Compound; Space group; System; Theory; Remark; Result; experimental value
V2AuCuO6; R3, rhombohedral; -; DFT-LDA; doubtful: it includes the strain energy of another functional's geometry; alloy formation enthalpy from the R-3 parent compounds CuVO3 and AuVO3 50.88 meV/atom; -
Cr3VB2; Fmm2, orthorhombic; +1.6% [001] uniaxial strain; HSE06 hybrid DFT; -; cell volume per atom 9.4 Å³/atom; -
Zn3CdSTe3; R3m, rhombohedral; -; r2SCAN meta-GGA; -; "D_calc 5.430 g/cm^3; ⟨d_NN⟩ 2.516 Å; length of lattice vector a 8.529 Å; c-axis length 10.54 Å; average Zn-site bond length (4 nearest neighbors) 2.588 Å"; -
InZnAgTa; P4mm, tetragonal; at the lattice parameters of ZrAgZnIn; DFT (PBEsol); -; lowest optical-branch frequency at the BZ center (negative for an imaginary mode) 67.56 cm⁻¹; -
AlZnPdRh; P4mm, tetragonal; under 12 GPa; HISS; -; cell volume per atom 12.8 Å³/atom; -
PtSi4C4Sn; P3m1, trigonal; (11-20)-plane biaxial strain: +1.5%; r2SCAN meta-GGA; -; strain perpendicular to the (11-20) plane -0.790 %; -
Al3Pd2Y; P6/mmm, hexagonal; (10-10)-plane biaxial strain: +1.5%; HSE06 hybrid DFT; -; cell volume per atom 17.8 Å³/atom; -
Au3SeF2; Immm; -; HSE06 hybrid DFT; -; calculated energy band gap 0.00 eV; -
Mo4ZnC2P; P-6m2; on the lattice of Nb4ZnC2P; DFT (PBEsol); -; "300 K lattice-scattering resistivity in the basal plane 53.66 micro-ohm cm; ρ_ph(300 K) along c 341.4 micro-ohm cm; electron-phonon interaction constant lambda 0.955; conduction-electron mean free path at 300 K 1.846 nm"; -
AlLiCs2Cl6; Fm-3m, cubic; -; TASK; doubtful; direction-averaged hole mass m_h (harmonic mean) 1.814 m_0; -
Sc3Cu2Zn; P4/mmm; -1% uniaxial strain along [110]; MACE-MPA-0 (machine-learned potential); -; cell volume per atom 17.7 Å³/atom; -
Cs2NaInCl6; Fm-3m; -; r2SCAN meta-GGA; -; "length of lattice vector a 10.57 Å; D_calc 3.463 g/cm^3; ⟨d_NN⟩ 2.794 Å; average distance from Cl to its 2 nearest neighbors 2.643 Å"; a = 10.536 Å (powder X-ray diffraction)
Pd2Ca2Si; Immm, orthorhombic; -; DFT (PBEsol); -; "shear modulus (VRH average) 35.38 GPa; VRH-averaged elastic modulus E 92.08 GPa; orientationally averaged unscreened plasma frequency 4.728 eV; direction-averaged resistivity scaling figure of merit (ρ_0λ) 15.23 10⁻¹⁶ Ω m²; Hill-averaged Poisson ratio 0.301; polycrystalline longitudinal elastic wave velocity v_l 4.863 km/s"; -
NaHSe; Ama2, orthorhombic; -; DFT (PBEsol); -; static relative permittivity 5.0; -
B2 AlRu; Pm-3m, cubic; -; DFT (PBEsol); without LO-TO splitting; highest phonon wavenumber at q = 0 (without LO–TO splitting) 323 cm⁻¹; -
AlHg2AgO4; I-42m, tetragonal; -; HISS; doubtful; calculated energy band gap 1.31 eV; -
NiAu5; P4/mmm, tetragonal; -; HSE06 hybrid DFT; -; "elastic stiffness constant C33 173.1 GPa; elastic stiffness constant C44 46.95 GPa; Hill-averaged Poisson ratio 0.399; polycrystalline longitudinal elastic wave velocity v_l 3.343 km/s; transverse wave speed c_T in a polycrystalline solid 1.372 km/s; Debye temperature Θ_D from the average sound velocity 182.2 K"; -
GaInPoSe2; Cc, monoclinic; -; optB88-vdW; -; calculated energy band gap 1.04 eV; -
Bi3In4SbS12; Pm, monoclinic; -; r2SCAN meta-GGA; -; "largest normal-mode wavenumber at the simulation cell's Brillouin-zone center 317.3 cm⁻¹; alloy formation enthalpy from the Pnma parent compounds InSbS3 and InBiS3 1.465 meV/atom"; -
RbGeH3; R3m, rhombohedral; -; DFT (PBEsol); without LO-TO splitting; highest phonon wavenumber at q = 0 (without LO–TO splitting) 1605 cm⁻¹; -
zinc-blende MgSe; F-43m; +3% biaxial strain in the (001) plane; r²SCAN+D3(BJ); -; "energy relative to the unstrained structure 5.958 meV/atom; average in-plane normal stress (+ tensile, − compressive) 1.177 GPa"; -
Ag3Li5; Cmmm, orthorhombic; -; r2SCAN meta-GGA; -; lowest optical-branch frequency at the BZ center (negative for an imaginary mode) 34.22 cm⁻¹; -
In4P3Sb; Pmm2; -; DFT-LDA; -; calculated energy band gap 0.00 eV; -
Ni2Ir3La; P6/mmm, hexagonal; -; DFT (PBEsol); -; heat of formation -0.39 eV/atom; -
Tl2AlGaS4; I-42m; -; vdW-DF; -; lowest optical-branch frequency at the BZ center (negative for an imaginary mode) -59.60 cm⁻¹; -
Ca2Cd3Se4Te; Cm; +2.25% uniaxial strain along [100], other dimensions held; CAM-B3LYP; -; calculated energy band gap 3.68 eV; -
Ga2K2GeO6; C2/m, monoclinic; under 9 GPa; DFT (PBEsol); without LO-TO splitting; highest phonon wavenumber at q = 0 (without LO–TO splitting) 625 cm⁻¹; -
Rh3Pt; P4/mmm, tetragonal; -; r2SCAN meta-GGA; -; "in-plane ρ_0 × λ (⊥ c) 3.839 10⁻¹⁶ Ω m²; ρ × λ parallel to the c axis 4.950 10⁻¹⁶ Ω m²"; -
TaAgCl6; R-3, rhombohedral; -; BEEF-vdW; -; electron effective mass 1.30 m_0; -
Hf3SeS; Cmcm; -; DFT (PBEsol); -; lowest optical-branch frequency at the BZ center (negative for an imaginary mode) 75.61 cm⁻¹; -
CdMgEu10; I4/mmm, tetragonal; -; DFT (PBEsol); -; cell volume per atom 34.9 Å³/atom; -
BiTlNa2I6; R3, rhombohedral; -; r2SCAN meta-GGA; doubtful; electron effective mass 0.78 m_0; -